First-principles data

B3 AlP, +2.25% equibiaxial strain in (001) by DFT-PBE -> calculated band gap 1.39 eV [lab value: unstrained AlP (F-43m): band gap 2.45 eV (300 K)]
CaCoNiAs2 in I-4m2, +2% biaxial strain in the (110) plane by DFT-PBEsol -> calculated band gap 0.00 eV
Ni<sub>4</sub>Co<sub>2</sub>FeMn in Pmm2, sheared by +3% between the [010] and [001] axes by DFT-PBEsol -> calculated band gap 0.00 eV
TiNF in F-43m by PBE+U -> calculated band gap 2.24 eV
cubic CsO<sub>4</sub>Cl, under uniaxial strain of +1% in the [110] direction by DFT-r2SCAN -> calculated band gap 6.31 eV
TiZr<sub>2</sub>HfN<sub>4</sub> in C2/m, under uniaxial strain of +2% in the [001] direction by SCAN -> calculated band gap 0.00 eV
MgZnO2 in P3m1, P3m1 order with 17% unlike pairs by HSE06@PBE -> calculated band gap 3.23 eV [lab value: MgZnO2 (alloy, P63mc): band gap 4.5 eV (film)]
SrBeF<sub>4</sub> in Pmmn by rev-vdW-DF2 -> calculated band gap 7.20 eV
Ba<sub>3</sub>AsBi in P6<sub>3</sub>/mmc by PBE+D3(BJ) -> calculated band gap 0.00 eV
Be4I5Br3 in P1, at 1.5 GPa by HSE06@PBE -> calculated band gap 4.90 eV
rock-salt ZrN in Fm-3m by revPBE -> calculated band gap 0.00 eV [lab value: band gap 0 eV (a metal, no gap)]
GeGa<sub>2</sub>Se<sub>2</sub>Te<sub>2</sub> in I-4m2, using the GeSb<sub>2</sub>Se<sub>2</sub>Te<sub>2</sub> cell parameters by DFT-PBE -> calculated band gap 0.00 eV